First-principles data

1. alpha-Co<sub>2</sub>Si, substitutional Ge impurity at the Co site (GeCo) (site 1 of 2), 1 out of 16: DFT-HSE06 N(E) within ~0.4 eV of E<sub>F</sub> 0.189 states/eV per atom, spin polarization near the Fermi level 19.77 %, total spin magnetic moment of the cell 15.16 μ_B, maximum site-projected spin moment 1.901 μ_B
2. PdHf<sub>2</sub>Si<sub>2</sub> [Immm], substitutional Al impurity at the Si site (AlSi), 1 out of 16: BEEF-vdW substitution energy 0.88 eV
3. VZrI<sub>6</sub> [P-31m], substitutional Se impurity at the I site (Se<sub>I</sub>), 1 out of 18: PBEsol+DMFT (remark: not the ground state) maximum dynamically screened moment of a d shell in the paramagnetic state 3.035 μ_B, maximum equal-time d-shell moment 3.186 μ_B
4. WNb<sub>2</sub>TaSe<sub>8</sub> [Pmm2], neutral vacancy on the Se sublattice (VSe) (next to 1 Nb and 2 Ta), 24-site supercell: r2SCAN+D3(BJ) N(E) within ~0.4 eV of E<sub>F</sub> 0.410 states/eV per atom
5. (10-10)-oriented FeV<sub>3</sub>Nb<sub>2</sub> surface [P6<sub>3</sub>/mmc], thickness t = 12.9 Å: r2SCAN+rVV10 computed bandgap energy 0.00 eV
6. (100)-oriented Ag<sub>2</sub>Mg<sub>5</sub>Ca surface [Immm], thickness t = 9.0 Å: DFT-r2SCAN surface formation energy 0.79 J m-2
7. Sn<sub>2</sub>Hg<sub>3</sub>RbCsS<sub>8</sub> [P1]: DFT-HSE06 (remark: doubtful: it relaxed to a cell whose proportions differ from the given one's by over 8%) Debye temperature from elastic constants 92.79 K
8. (001)-oriented NaCl-type SrS surface, thickness t = 17.9 Å: DFT (LDA) ionization energy 4.78 eV
9. C [R-3m], P substitutional (PC) (site 1 of 2), 1 out of 64: r2SCAN+rVV10 total spin magnetic moment of the cell 1 μ_B, maximum site-projected spin moment 0.068 μ_B
10. ZnNbTi<sub>2</sub> [P4/mmm], neutral vacancy on the Nb sublattice (VNb), 32-site supercell: r2SCAN+D3(BJ) N(E) within ~0.4 eV of E<sub>F</sub> 1.027 states/eV per atom
11. PtTiS<sub>4</sub> [P-3m1], substitutional Fe impurity at the Ti site (FeTi), 1 out of 4: DFT (LDA) N(E) within ~0.4 eV of E<sub>F</sub> 0.314 states/eV per atom, spin polarization near the Fermi level -37.38 %, total spin magnetic moment of the cell 1.586 μ_B, maximum site-projected spin moment 1.495 μ_B
12. YPd [P21/m]: DFT-r2SCAN lattice parameter a 3.744 Å, b 4.553 Å, c-axis lattice parameter 5.571 Å, ρ 7.251 g/cm³, average nearest-neighbor distance 2.904 Å, average distance d<sub>avg</sub> from Y to the 7 nearest atoms 2.984 Å
13. ordered Ba<sub>3</sub>Mo<sub>0.5</sub>W<sub>1.5</sub>O<sub>9</sub> [R3]: DFT-PBEsol cell volume per atom 14.6 Å^3/atom
14. Pb5SnSSe5 [P1], Sb substituting for Pb (site 4 of 5), 1 in 15: DFT (LDA) (remark: doubtful: it includes the strain energy of another functional's geometry) substitution energy 0.88 eV
15. TaPd5Zn4 [P4/mmm], (110) surface, 4.0 Å film: vdW-DF2 N(E) within ~0.2 eV of E<sub>F</sub> 0.611 states/eV per atom
16. SnTi<sub>3</sub> [Pm-3m], substitutional Be impurity at the Sn site (BeSn), 1 out of 8: DFT-PBEsol N(E) within ~0.4 eV of E<sub>F</sub> 1.385 states/eV per atom
17. In<sub>7</sub>P<sub>4</sub>As<sub>3</sub> [Cm], neutral As-on-In antisite (AsIn) (site 4 of 7), 42 atoms per supercell, pure elements as reference: WC (remark: doubtful: it includes the strain energy of another functional's geometry) E<sub>f</sub> 1.52 eV
18. Hf2Zr6ON [Fm-3m]: DFT (LDA) (remark: doubtful: it includes the strain energy of another functional's geometry) ΔH<sub>f</sub> -1.09 eV atom⁻¹
19. (010)-oriented RuTa<sub>2</sub>Sc surface [Immm], thickness t = 9.0 Å: DFT (LDA) N(E) within ~0.2 eV of E<sub>F</sub> 0.899 states/eV per atom
20. (010)-oriented Al<sub>3</sub>PAs<sub>2</sub> surface [Imm2], thickness t = 11.9 Å: DFT-r2SCAN average nearest-neighbor distance 2.388 Å, z<sub>max</sub> − z<sub>min</sub> of the slab's atomic positions 10.34 Å, smallest interatomic separation 2.338 Å
21. ZnSr<sub>2</sub>TeO<sub>6</sub> [C2/m], substitutional N impurity at the O site (NO) (5-fold site), 1 out of 24: DFT-PBEsol (remark: doubtful) computed largest energy gap near the Fermi level 0.853 eV [expt.: undoped ZnSr2TeO6 (C2/m): band gap 4.14 eV (powder, 298 K, diffuse reflectance)]
22. 1T-VSe2 [P-3m1], Cd substituting for V, 1 in 9: r2SCAN+D3(BJ) (remark: doubtful) total spin magnetic moment of the cell 7.834 μ_B
23. Al<sub>4</sub>RhRu<sub>3</sub> [P4/mmm]: MACE-MPA-0 (machine-learned potential) bulk elastic modulus 195 GPa
24. A15 Nb3Si [Pm-3n]: DFT-r2SCAN N(E) within ~0.4 eV of E<sub>F</sub> 1.023 states/eV per atom